Simulation summary

Calculations on tetragonal AgAlO2 in I-42d with RPA@r²SCAN yield a total energy with respect to the P63/mmc structure of 83.68 meV atom⁻¹. Calculations on orthorhombic AgPt3 in Pmmm (fixed RhPt3 cell) with vdW-DF-C09 yield a density of electronic states g(E) within roughly 0.2 eV on either side of the Fermi level of 1.267 states/eV per atom and a ⟨vF⟩ of 2.998 10⁵ m/s. Calculations on monoclinic InGa2AlN2As2 in Pm with HSE yield a density of electronic states g(E) within roughly 0.2 eV on either side of the Fermi level of 0.086 states/eV per atom. Calculations on rhombohedral Ti2YS in R3m with SevenNet-l3i5 (machine-learned potential) yield a compression modulus of 66 GPa. Calculations on ScI3 in R-3 (+3% biaxial strain in the (0001) plane) with HSE06+D3 yield a lowest ω_opt(Γ) (< 0 if imaginary) of 37.68 cm^-1. Calculations on tetragonal ordered Ta2.5Nb0.5C2 in P4/m with LDA+SOC yield a density of electronic states g(E) within roughly 0.2 eV on either side of the Fermi level of 0.419 states/eV per atom. Calculations on monoclinic Sn2SSeTe2 in C2 with B1WC yield a calculated energy band gap of 1.02 eV. With HSE, we obtain for trigonal CsNaMg2Sb2 in P-3m1 a calculated energy band gap of 1.49 eV. Calculations on hexagonal BaLa in P-6m2 with HSE (remark: without LO-TO splitting) yield a highest Γ-point phonon frequency of 88 cm^-1. Calculations on Y2ScCu3O6 in C2/m with HSE yield an atomic volume of 14.4 Å³/atom. With r²SCAN, we obtain for hexagonal ZrN in P-62m ((0001) in-plane biaxial strain of +2.4%) a lowest ω_opt(Γ) (< 0 if imaginary) of 118.0 cm^-1. Calculations on tetragonal CsRbLi2S2 in P4mm with HSE yield an E_f of -1.28 eV atom⁻¹. Calculations on tetragonal Ta2TiAlN2 in P4/nmm with PBEsol+DMFT yield a calculated energy band gap of 0.00 eV. With r²SCAN+D3(BJ), we obtain for LaCu2Zn2 in I4/mmm (+3% biaxial strain in the (110) plane) a density of electronic states g(E) within roughly 0.2 eV on either side of the Fermi level of 0.574 states/eV per atom, a strain energy per atom of 3.848 meV atom⁻¹ and an average in-plane normal stress (+ tensile, − compressive) of 1.382 GPa. Calculations on trigonal CdHg2Te3 in P3m1 with HSE (remark: doubtful: it includes the strain energy of another functional's geometry) yield an E_f of -0.38 eV atom⁻¹. With HSE, we obtain for trigonal Bi3Sb2Te in P-3m1 a calculated energy band gap of 0.00 eV. Calculations on monoclinic ordered TaSi0.5Ge0.5 in P2/m with PET-OMAD-S (machine-learned potential) yield a lowest ω_opt(Γ) (< 0 if imaginary) of -82.83 cm^-1. With rigid-ion Morse (force field), we obtain for orthorhombic MgAl2O4 in Cmcm (under uniaxial strain of -0.5% in the [001] direction) an atomic volume of 8.5 Å³/atom. As measured, unstrained MgAl2O4 (Fd-3m) has a volume of 9.45 Å³/atom (diffraction). With PBEsol+D3(BJ), we obtain for cubic Sr2ZnSeO6 in Fm-3m an atomic volume of 11.3 Å³/atom. With GGA-PBEsol, we obtain for tetragonal Mg2AgAlSe4 in I-42m ((001) in-plane biaxial strain of +2.4%) (remark: without LO-TO splitting) a highest Γ-point phonon frequency of 346 cm^-1. With r²SCAN, we obtain for tetragonal Hf2W in I4/mmm (remark: without LO-TO splitting) a highest Γ-point phonon frequency of 155 cm^-1. With MS-PBEl, we obtain for trigonal Si5C in P3m1 (fixed Ge5C cell) a calculated energy band gap of 0.00 eV. With SevenNet-l3i5 (machine-learned potential), we obtain for hexagonal Ta4V3 in P6/mmm a compression modulus of 180 GPa. With r²SCAN, we obtain for triclinic Co3Pt6NiPd2 in P-1 a magnetic moment of 0.80 μ_B/atom.